Computed values

[BEEF-vdW] fluorite-type Ga2Au: volume = 21.1 Å³ per atom [lab value: volume = 18.57 Å³/atom (diffraction)]
[r2SCAN meta-GGA] orthorhombic FeGdO3: elastic constant C33 = 296 GPa, elastic constant C44 = 90.2 GPa, elastic constant C66 = 114 GPa
[r2SCAN, with HSE06's ε∞] CdCl2-type CoCl2: static permittivity = 5.2
[vdW-DF2] YB4 in P4/mbm: volume = 10.4 Å³ per atom [lab value: volume = 10.16 Å³/atom (diffraction)]
[MS2] FeNbSb in F-43m: isotropic shear modulus = 90.7 GPa, isotropic Young's modulus = 233 GPa, isotropic Poisson's ratio = 0.286, elastic constant C11 = 346 GPa, elastic constant C12 = 99.0 GPa, elastic constant C13 = 99.0 GPa
[revPBE] Re2P in Pnma: volume = 14.0 Å³ per atom [lab value: volume = 13.62 Å³/atom (diffraction)]
[G0W0@HSE06] Ba3GeS5 in Pnma, structure relaxed with r2SCAN+rVV10: theoretical least direct gap = 4.12 eV [lab value: band gap = 3.0 eV (orthorhombic, single crystal)]
[QSGW] rock-salt BaSe in Fm-3m, structure relaxed with r2SCAN+rVV10: theoretical band gap = 4.23 eV [lab value: band gap = 3.7 eV]
[revPBE+D3] half-Heusler BiPdEr: lattice constant a = 6.572 Å [lab value: a = 6.595 Å (300 K, powder X-ray diffraction)]
[HSE06+D3] β-AlK3F6: energy of formation = -3.38 eV per atom [lab value: AlK3F6 (I41/a): formation enthalpy = -795 kcal/mol (298 K)]
[r2SCAN0] vacancy-ordered double perovskite Cs2TeBr6: energy of formation = -1.25 eV per atom
[r2SCANh] TiOCl in Pmmn: lattice constant a = 3.398 Å, lattice constant b = 3.764 Å, lattice constant c = 8.290 Å [lab value: a = 3.361, b = 3.786, c = 8.045 Å (diffraction, on the paper's own axes)]
[AM05] α-TeO2: volume = 15.0 Å³ per atom [lab value: volume = 14.70 Å³/atom (diffraction)]
[r2SCAN+D4] parawollastonite-type CdSiO3: theoretical least direct gap = 3.40 eV [lab value: band gap = 5.1 eV (powder, 10 K, synchrotron UV-VUV luminescence excitation edge)]
[r2SCAN0] double perovskite WCa3O6: energy of formation = -3.03 eV per atom [lab value: formation enthalpy = -2933 kJ/mol (298 K)]
[revPBE] spinel CdCr2S4 in Fd-3m: static permittivity = 13.2 [lab value: static permittivity = 9.66 (spinel, 79 K)]